Calculated properties

Within r2SCAN, murashkoite (iron monophosphide) (under +3.38% shear between [010] and [001]) is found to have a net magnetic moment μ of 0.00 Bohr magnetons per atom.
CuIn2O6Sn [P-6m2, #187] (at 5 gigapascals) was studied in PBEsol, where its net magnetic moment μ equals 0.10 Bohr magnetons per atom.
BiBrMn2 [P3m1, #156] was studied in HSEsol, where its net magnetic moment μ equals 0.00 Bohr magnetons per atom.
Within WC, L12 Fe3Pt is found to have a net magnetic moment μ of 1.95 Bohr magnetons per atom. Experiment gives Fe0.75Pt0.25 (alloy, Fm-3m) a saturation moment per atom of 2.27 μB (experiment).
Fe2Ni3Pd2Pt [Pmm2, #25] was studied in LDA, where its net magnetic moment μ equals 1.15 Bohr magnetons per atom.
Within HSE06, CrF12K4Pt [R-3m, #166] is found to have a net magnetic moment μ of 0.11 Bohr magnetons per atom.
Within PBEsol, Sr2MgIrO6 [Fm-3m] (-3.6% biaxial strain in the (001) plane) (remark: not the ground state) is found to have a net magnetic moment μ of 0.10 Bohr magnetons per atom.
MnAu [C2/m] was studied in PBE, where its net magnetic moment μ equals 0.00 Bohr magnetons per atom.
Within PBEsol, CCr2N [R-3m, #166] (ferromagnetic (0001) planes stacked antiferromagnetically) is found to have a net magnetic moment μ of 0.00 Bohr magnetons per atom.
Fe5Pt3 [Im-3m, #229] (at the lattice parameters of Fe5Co3) was studied in AM05, where its net magnetic moment μ equals 1.86 Bohr magnetons per atom.
Co3Rh3W2 [Amm2, #38] was studied in AM05, where its net magnetic moment μ equals 0.10 Bohr magnetons per atom.
Within PBE+U, Ag2Cr3NiO8 [R-3m, #166] is found to have a net magnetic moment μ of 0.57 Bohr magnetons per atom.
Within PBE, Fe5Ni [Cmmm] (+6.75% shear strain between [100] and [010]) is found to have a net magnetic moment μ of 2.25 Bohr magnetons per atom.
Within PBE, MnFePt6 [P4/mmm] is found to have a net magnetic moment μ of 1.10 Bohr magnetons per atom.
Cu3F7Na [C2/c, #15] was studied in PBE (remark: doubtful), where its net magnetic moment μ equals 0.09 Bohr magnetons per atom.
ordered Na0.5Li0.5Mn2S4 [F-43m, #216] (+1% biaxial strain parallel to (110)) was studied in PBEsol, where its net magnetic moment μ equals 0.72 Bohr magnetons per atom.
Within PBE, CaMnSi [P4/nmm, #129] (under uniaxial strain of -0.75% in the [001] direction) is found to have a net magnetic moment μ of 0.65 Bohr magnetons per atom.
BrNV [Cmmm, #65] (at 6 gigapascals) was studied in PBEsol, where its net magnetic moment μ equals 0.16 Bohr magnetons per atom.
Within r2SCAN, LiO15Sr5V4 [R-3m, #166] is found to have a net magnetic moment μ of 0.04 Bohr magnetons per atom.
Co (cobalt) [Fm-3m, #225] (+2.4% biaxial strain parallel to (001), zero out-of-plane strain) was studied in PBEsol, where its net magnetic moment μ equals 1.66 Bohr magnetons per atom. In experiments on unstrained Co (fcc, Fm-3m), the saturation moment per atom is 1.7 μB (bulk phase value).
FeMnNi3Pd3 [P4mm, #99] (-1% biaxial strain parallel to (001)) was studied in PBEsol, where its net magnetic moment μ equals 1.20 Bohr magnetons per atom.
Within PBEsol+U, ZnCr2O4 [Fd-3m] (spins ferromagnetic) is found to have a net magnetic moment μ of 0.86 Bohr magnetons per atom.
CdI2-type iron(II) bromide (at the lattice parameters of CoBr2) was studied in LDA, where its net magnetic moment μ equals 1.33 Bohr magnetons per atom. When unstrained FeBr2 (P-3m1) is measured, the saturation moment per atom is 1.416 μB (in a saturating field, 4.2 K, magnetization above the metamagnetic transition at 3.15 T).
CrHfN3Zr [P3m1, #156] was studied in PBE, where its net magnetic moment μ equals 0.00 Bohr magnetons per atom.
Fe2MnO6Rb5 [I-42d, #122] was studied in PBE+U, where its net magnetic moment μ equals 0.86 Bohr magnetons per atom.
Within LDA (VWN), EuZnGe [Immm] is found to have a net magnetic moment μ of 2.32 Bohr magnetons per atom. Experiment gives EuZnGe (hexagonal ZrBeSi-type, P63/mmc) a saturation moment per atom of 2.333 μB (single crystal, in a saturating field, 1.8 K, SQUID magnetometry).
Ga3GdNi2 [Cmcm, #63] was studied in PBE+U, where its net magnetic moment μ equals 1.22 Bohr magnetons per atom.
Within LDA, FeLa2O6Sc [P4/mmm, #123] (at the lattice parameters of La2FeAlO6) is found to have a net magnetic moment μ of 0.16 Bohr magnetons per atom.
Within rev-vdW-DF2, ReSe4V [P-6m2, #187] is found to have a net magnetic moment μ of 0.16 Bohr magnetons per atom.
huebnerite manganese tungstate (+1.5% biaxial strain parallel to (100)) was studied in PBEsol, where its net magnetic moment μ equals 0.83 Bohr magnetons per atom.
Within LDA, VMoS4 [P-6m2] (on the lattice of TaMoS4) is found to have a net magnetic moment μ of 0.09 Bohr magnetons per atom.
Cr2MgO10P2 [P1, #1] was studied in PBE, where its net magnetic moment μ equals 0.27 Bohr magnetons per atom.